Computed values

As1 P7 S12 in P1
functional: r2SCAN+D3(BJ)
volume: 23 Å³/atom

CaCrO4 in I41/amd
functional: DFT-r2SCAN
volume: 14 Å³/atom
experiment: volume = 13.89 Å³/atom (diffraction)

Ag1 Al3 Fe1 Mn1 in I4/mmm
functional: DFT-HSE06
remark: doubtful
volume: 15 Å³/atom

Zr4CdGa in I422, -2% uniaxial strain along [110]
functional: DFT-r2SCAN
volume: 21 Å³/atom